When Pb2Zr7O16 (R-3) is calculated with MACE-MPA-0 (machine-learned potential), the lowest optical phonon at the zone centre (negative if imaginary) is 38.62 cm⁻¹.
When Pb2TiMnO6 (P4/mmm) (+2% biaxial strain in the (001) plane) is calculated with PBE+U, the density of states within about 0.2 eV of the Fermi level is 0.289 states/eV per atom, the spin polarisation near the Fermi level is 53.86 % and the largest spin moment on one atom is 3.407 μB.
When In2BSbAs2 (Imm2) is calculated with PBEsol, the shear modulus (Hill average) is 35.96 GPa, the Young's modulus (Hill average) is 90.87 GPa, the Poisson's ratio (Hill average) is 0.263, the Vickers hardness (empirical estimate) is 5.430 GPa, the longitudinal speed of sound in a polycrystal is 4.379 km/s and the transverse speed of sound in a polycrystal is 2.482 km/s.
We ran LDA on PbGeO2 (P4/nmm) and found that its volume is 16 Å³ per atom.
When AgCu2Sn (F-43m) is calculated with PBEsol, the density of states within about 0.2 eV of the Fermi level is 0.216 states/eV per atom and the mean Fermi velocity is 12.23 10⁵ m/s.
We ran PBEsol on alpha-ThSi2-type SrSi2 and found that its transverse speed of sound in a polycrystal is 3.384 km/s and its elastic Debye temperature is 397.2 K. Measurements on SrSi2 (P4332) find a Debye temperature of 380 K (polycrystal, from elastic constants, quoted from Hashimoto et al.).
We ran PBEsol on ZnTe (P6222) and found that its theoretical smallest direct gap is 0.451 eV. Experiment gives ZnTe (cubic, F-43m) a band gap of 2.26 eV (300 K).
When MgZn3O4 (Amm2) (+2.25% uniaxial strain along [001], other dimensions held) is calculated with PBE, the theoretical band gap is 1.2 eV. As measured, MgZn3O4 (alloy, P63mc) has a band gap of 3.83 eV (film, optical absorption).